Simulation summary

crystal	space group	case	theory	result	measured
V2TlO5	P4/n, tetragonal	-	HSE	calculated bandgap energy 3.09 eV	-
Mo2W4Ta3As	P4/nmm, tetragonal	-	r²SCAN	mean atomic volume 16.4 Å³/atom	-
cubic boron arsenide	F-43m, cubic	start: r²SCAN	G0W0 from r2SCAN	lowest direct QP gap from one-shot GW starting from r2SCAN 4.29 eV; difference between the direct and fundamental band gaps (G0W0 from r2SCAN) 2.23 eV	smallest direct gap = 4.12 eV (298 K, ellipsometry)
strontium orthosilicate	C2/m, monoclinic	-	GGA-PBE	mean atomic volume 14.5 Å³/atom	-
YCsS2	R-3m, rhombohedral	-	r²SCAN	crystal density 4.07 g/cm^3; cohesion energy 4.82 eV/atom	-
Mn3W2B5	Amm2, orthorhombic	-	r²SCAN	min(E_non-FM) − EFM 37 meV per magnetic atom	-
BaGeH3	C2/m, monoclinic	-	HSE	calculated minimum direct band gap 2.12 eV; crystal density 3.66 g/cm^3; E_hull (compound itself excluded from the hull) 99 meV/atom	-
BiKP2S6	P21, monoclinic	-	r2SCAN+rVV10	crystal density 3.49 g/cm^3; E_hull (compound itself excluded from the hull) -30 meV/atom; cohesion energy 3.54 eV/atom	-
CrSi2-type Al2W	-	-	GGA-PBE	mean atomic volume 15.5 Å³/atom	-
PtMn2O6	C2/m, monoclinic	-	DFT-LDA	maximum local moment m_max 2.15 μB; volume magnetization μ0M 0.00 T; min(E_non-FM) − EFM -67 meV per magnetic atom	-
α-silver orthovanadate	-	-	HSE	calculated minimum direct band gap 2.45 eV	-
NaVS2O8	C2/m, monoclinic	-	r2SCAN+U	mean atomic volume 12.3 Å³/atom	volume = 12.30 Å³/atom (293 K, diffraction)